{"compound": "hexagonal Zr3CoNi2Al3", "space_group": "P-62m", "method": "r2SCAN", "density of states N(E) averaged over approximately EF ± 0.2 eV [states/eV per atom]": 0.630}
{"compound": "cubic Mg3Nd", "space_group": "Fm-3m", "method": "PBEsol+SOC", "density of states N(E) averaged over approximately EF ± 0.2 eV [states/eV per atom]": 1.738, "largest local spin magnetic moment μ_spin [Bohr magnetons]": 3.141, "highest atom-resolved orbital moment mL in absolute value [Bohr magnetons]": 2.695, "experiment": "ordered moment = 1.3 μB (for Nd, at 2 K, by neutron diffraction)"}
{"compound": "tetragonal SrHfPd2", "space_group": "P4/mmm", "method": "HSE06", "density of states N(E) averaged over approximately EF ± 0.2 eV [states/eV per atom]": 0.449, "avg. Fermi velocity vF [10⁵ m/s]": 5.246, "G_Hill [GPa]": 32.61, "Young's modulus (Voigt–Reuss–Hill average) [GPa]": 85.79, "elastic constant C11 [GPa]": 143.8, "elastic constant C12 [GPa]": 56.00}
{"compound": "cubic BaFeO3", "space_group": "Pm-3m", "method": "PBEsol+SOC", "density of states N(E) averaged over approximately EF ± 0.2 eV [states/eV per atom]": 0.232, "largest local spin magnetic moment μ_spin [Bohr magnetons]": 2.791, "highest atom-resolved orbital moment mL in absolute value [Bohr magnetons]": 0.027}
{"compound": "La2TeS", "space_group": "R3m", "system": "on the lattice of Y2TeS", "method": "HISS", "density of states N(E) averaged over approximately EF ± 0.2 eV [states/eV per atom]": 0.086}
{"compound": "1T-palladium diselenide", "method": "TPSS", "density of states N(E) averaged over approximately EF ± 0.2 eV [states/eV per atom]": 0.403, "avg. Fermi velocity vF [10⁵ m/s]": 5.409}
{"compound": "trigonal HfTiSe2Te2", "space_group": "P3m1", "system": "-1% biaxial strain in the (0001) plane", "method": "optB88-vdW", "density of states N(E) averaged over approximately EF ± 0.2 eV [states/eV per atom]": 0.313, "strain energy Es [meV/atom]": 2.078, "average of the two in-plane principal stresses (tension taken as positive) [GPa]": -1.094}
{"compound": "orthorhombic MoNb2TaC4", "space_group": "Pmmm", "method": "LDA", "density of states N(E) averaged over approximately EF ± 0.2 eV [states/eV per atom]": 0.423}